Formula  Space group  Case  experiment  Theory  Remark  Result
Cd2Si2AsP3  C2  -  -  evGW0  -  calculated energy gap 2.1 eV
CuAl2-type Cr$_{2}$B  -  -  -  r2SCAN meta-GGA  -  net magnetic moment μ 0.0 μ_B/atom
Sc$_{2}$Co$_{12}$Ge$_{7}$  No. 174  -  -  r2SCAN meta-GGA  -  net magnetic moment μ 0.0 μ_B/atom
Ca$_{2}$RuO$_{4}$  No. 14  (100) face  -  r2SCAN meta-GGA  -  r²SCAN adsorption energy of H -0.509 eV; adsorption energy of CO calculated with the r²SCAN functional -0.96 eV; ΔE(H*) − ΔE(CO*) computed with r2SCAN 0.45 eV
orthorhombic antiperovskite Ca$_{3}$GeO  No. 62  substitutional Hf impurity at the Ca site (Hf$_{Ca}$)  -  the study of a defect (r²SCAN, against HSE06's band edges, with one trapped carrier's self-interaction removed)  -  ΔE$_{f}$ of the defect at midgap under optimal growth conditions for its formation 1.70 eV; defect formation energy E$_{f}$ (most stable site, E$_{F}$ at mid-gap, growth conditions favoring the defect) 1.70 eV
BeAl$_{2}$SiN$_{4}$  No. 121  -  -  HSE06+D3  -  calculated energy gap 4.7 eV
Ca$_{2}$Pd$_{6}$Sb  No. 12  -  -  r2SCAN meta-GGA  -  E$_{form}$ -0.6 eV per atom
ordered Zr$_{0.75}$Ti$_{0.25}$O$_{2}$  No. 121  (110) face  -  r2SCAN meta-GGA  -  specific surface energy 1.6 J/m^2
Bi$_{2}$SbTe$_{3}$  No. 164  -  -  rev-vdW-DF2  -  density 7.48 g cm⁻³; formation energy with respect to competing phases 4 meV/atom; density of states at the Fermi energy 0.02 per eV per atom
AlNbO$_{4}$  No. 60  -  -  r2SCAN meta-GGA  -  net magnetic moment μ 0.0 μ_B/atom
rock-salt SnSe  No. 225  -  SnSe (alpha-SnSe, GeS type, orthorhombic Pnma): bulk modulus 31.1 GPa (synchrotron powder XRD in DAC)  r²SCAN+rVV10  -  bulk modulus 56 GPa
Cu$_{2}$BeSiTe$_{4}$  No. 82  (102) face  -  HSE06, as a correction to r²SCAN+rVV10  -  HSE06 ionization potential 5.30 eV; EA (HSE06) 3.95 eV
Ba$_{7}$PdAl$_{16}$O$_{32}$  No. 1  -  -  r²SCAN0  -  E$_{form}$ -3.2 eV per atom
Nd3CuSnS7  P63  -  -  HSE06 hybrid DFT  4f levels left out  calculated energy gap 2.8 eV
Cu$_{2}$ZnSnTeSe$_{3}$  No. 8  -  -  HSE06 hybrid DFT  -  calculated energy gap 0.5 eV
ZrAu4  Pnma  neutral Zr vacancy  -  r2SCAN meta-GGA  -  vacancy-induced change in total magnetic moment 0.00 Bohr magnetons
TiP-type HfAs  P63/mmc  -  -  r2SCAN meta-GGA  -  V/N 20 Å3/atom
Rb$_{16}$MnFe$_{15}$F$_{48}$  No. 69  -  -  HSE06 hybrid DFT  the magnetic order is undecided  net magnetic moment μ 0.0 μ_B/atom
MoN  P63/mmc  -  MoN (P63mc): shear modulus 190 GPa (ultrasonic sound velocities)  DFT (PBEsol)  -  rigidity modulus 232 GPa; elastic modulus (E) 579 GPa
NiSn  No. 59  -  -  r2SCAN meta-GGA  -  density 8.89 g cm⁻³; formation energy with respect to competing phases 214 meV/atom; cohesive energy per atom 3.95 eV per atom; density of states at the Fermi energy 0.37 per eV per atom
michenerite (BiPdTe)  -  (211) face  -  r²SCAN+rVV10  -  specific surface energy 0.8 J/m^2
In3AlAs4  P-43m  (110) surface  -  HSE06, as a correction to r²SCAN+rVV10  -  HSE06 ionization potential 5.40 eV; EA (HSE06) 4.17 eV
alpha-Zr$_{5}$Si$_{4}$  -  neutral Si vacancy defect (Vac$_{Si}$)  -  r2SCAN meta-GGA  -  E$_{vac}$ (most electronegative element) 3.41 eV; vacancy-induced change in total magnetic moment 0.00 Bohr magnetons
Nb$_{4}$SiTe$_{4}$  No. 55  -  -  r2SCAN meta-GGA  -  rigidity modulus 13 GPa; elastic modulus (E) 31 GPa
ordered Cd$_{0.75}$Zn$_{0.25}$O  No. 31  (230) face  -  r2SCAN meta-GGA  -  specific surface energy 1.0 J/m^2
CeRh$_{3}$B$_{2}$  No. 191  -  -  r2SCAN meta-GGA  -  density 9.78 g cm⁻³; formation energy with respect to competing phases -17 meV/atom; cohesive energy per atom 6.21 eV per atom; density of states at the Fermi energy 0.50 per eV per atom
m-ZrO$_{2}$  -  native O interstitial (O$_{i}$)  -  the study of a defect in HSE06 (with r²SCAN's lattice and size correction)  -  donor ionisation energy E$_{C}$ − E$_{D}$ calculated with HSE06 4.26 eV; HSE06 acceptor ionisation energy of the defect, measured from the top of the valence band 2.50 eV; deepest defect level from the nearest band edge (HSE06) 2.50 eV
Nd$_{2}$Ni$_{2}$In  No. 127  -  -  r2SCAN meta-GGA  -  bulk modulus 77 GPa
KPt$_{5}$  No. 191  -  -  r2SCAN meta-GGA  -  E$_{form}$ -0.1 eV per atom
TmNb$_{2}$Fe$_{9}$  No. 166  -  -  r2SCAN meta-GGA  -  rigidity modulus 90 GPa; elastic modulus (E) 226 GPa
Mg$_{6}$Ag$_{3}$Cd  No. 11  -  -  r2SCAN meta-GGA  -  net magnetic moment μ 0.0 μ_B/atom
PbAl$_{2}$O$_{4}$  No. 40  neutral O vacancy defect (Vac$_{O}$), O-rich conditions  -  r2SCAN meta-GGA  -  defect formation enthalpy ΔH$_{f}$ 6.1 eV